Computed values

ScNi4Zn in F-43m, cubic
functional: DFT-r2SCAN
average volume per atom: 12 Å^3/atom

Ta9Au2 in P4/nmm, tetragonal
functional: DFT-r2SCAN
average volume per atom: 18 Å^3/atom

SrCa(O2)(OH)2 in P2_1/m, monoclinic
functional: DFT-r2SCAN
average volume per atom: 13 Å^3/atom

SrTe2O7 in P2_12_12_1, orthorhombic
functional: DFT-r2SCAN
average volume per atom: 15 Å^3/atom

Ti3ZnO in Cmcm, orthorhombic
functional: DFT-r2SCAN
average volume per atom: 13 Å^3/atom

RePt7 in Fm-3m
functional: DFT-r2SCAN
average volume per atom: 15 Å^3/atom

Cs4TeO5 in I4
functional: DFT-r2SCAN
average volume per atom: 24 Å^3/atom

Fe2NiAl3 in Pmmm, orthorhombic
functional: DFT-r2SCAN
average volume per atom: 12 Å^3/atom

Ba3Be2ZnSi3 in P-62m
functional: DFT-r2SCAN
average volume per atom: 25 Å^3/atom

Ca3GeO4(O2) in Cmc2_1, orthorhombic
functional: r2SCAN+rVV10
average volume per atom: 13 Å^3/atom

NaCaBiMoO6 in P2_1, monoclinic
functional: DFT-r2SCAN
average volume per atom: 13 Å^3/atom

Ti6IrPt6Ge2As5 in P1, triclinic
functional: DFT-r2SCAN
average volume per atom: 18 Å^3/atom

cubic perovskite rubidium niobate
functional: r2SCAN+rVV10
average volume per atom: 13 Å^3/atom
experimental value: RbNbO3 (P-1): volume 17.27 Å³/atom (diffraction)

TbMo2SbO9 in C2/c, monoclinic
functional: DFT-r2SCAN
average volume per atom: 16 Å^3/atom

AuScS2 in R-3m, rhombohedral
functional: DFT-r2SCAN
average volume per atom: 23 Å^3/atom

Pd2PtAl6 in Immm, orthorhombic
functional: DFT-PBEsol
average volume per atom: 17 Å^3/atom

Be2ZrTiTe2 in Amm2, orthorhombic
functional: r2SCAN+rVV10
average volume per atom: 20 Å^3/atom

Ca3Ag8NiV16O48 in P4, tetragonal
functional: r2SCANh
average volume per atom: 14 Å^3/atom

Ba5Ag6C32 in P-31m, trigonal
functional: r2SCAN+rVV10
average volume per atom: 14 Å^3/atom

La5RhTe4 in P4/nmm, tetragonal
functional: DFT-PBEsol
average volume per atom: 31 Å^3/atom

ScCoRuSi in F-43m, cubic
functional: DFT-r2SCAN
average volume per atom: 13 Å^3/atom

Pb2Sc7N6 in P-6m2, hexagonal
functional: r2SCAN+rVV10
average volume per atom: 14 Å^3/atom

Ti2CdSb3 in P-4m2, tetragonal
functional: DFT-r2SCAN
average volume per atom: 22 Å^3/atom

LaReBeB3 in Pbam
functional: DFT-r2SCAN
average volume per atom: 12 Å^3/atom